Computed values

Task: estimate the rev-vdW-DF2 result for the (110) facet of NbC (niobium carbide) (F-43m) (t_film = 5.1 Å).
Answer: electron work function 4.18 eV
In the lab, NbC (Fm-3m) shows a work function of 3.8 eV.

Q: What does GGA-PBEsol give for the (11-20) facet of rhombohedral bismuth (t_film = 13.6 Å)?
A: The electron work function is 4.03 eV.
In experiments on Bi (R-3m), the work function is 4.22 eV (relatively uncertain, photoemission).

Q: What does WC give for a Ge substitutional on Al in a sheet of AlN (aluminum nitride) (site fraction 1/16) (remark: doubtful: the k-mesh, or the interpolation on it, may be too coarse)?
A: The electron work function is 1.86 eV.

Q: What does RPBE give for the (001) facet of rock salt hafnium nitride (t_film = 9.0 Å)?
A: The electron work function is 1.98 eV.
Measurements on HfN (Fm-3m) find a work function of 3.7 eV.

Task: estimate the GGA-PBEsol result for a two-dimensional crystal of ZrSeTe (remark: doubtful).
Answer: electron work function 5.01 eV

Task: estimate the GGA-PBEsol result for the (001) facet of Au (gold) (I4/mmm) (t_film = 10.1 Å).
Answer: electron work function 4.92 eV
As measured, Au (fcc, Fm-3m) has a work function of 5.47 eV (single crystal, (001) face).

Task: estimate the GGA-PBEsol result for the (010) facet of ZrMoIr2Si2 (Pmc21) (t_film = 7.2 Å).
Answer: electron work function 3.96 eV

Q: What does GGA-PBEsol give for the (111) surface of Fe (Fm-3m) (5.9 Å film)?
A: The electron work function is 5.27 eV.
As measured, Fe (Im-3m) has a work function of 4.81 eV ((111) face).

Q: What does GGA-PBEsol give for the (11-20) facet of WP (tungsten phosphide) (P-6m2) (t_film = 8.0 Å)?
A: The electron work function is 4.74 eV.

Task: estimate the DFT-LDA result for the (11-20) facet of MoN (molybdenum mononitride) (P63/mmc) (t_film = 7.1 Å).
Answer: electron work function 4.53 eV
In the lab, MoN (phase not stated) shows a work function of 5.33 eV (capacitor top electrode material).

Task: estimate the PBE+D3(BJ) result for a sheet of NiBNBi (P4/nmm) (2 layers).
Answer: electron work function 3.46 eV

Task: estimate the r²SCAN result for the (001) surface of IrTe2 (C2/m) (8.8 Å film).
Answer: electron work function 4.63 eV
When IrTe2 (P-3m1) is measured, the work function is 5.3 eV (single crystal, (001) face, 298 K, photoemission secondary-electron edge).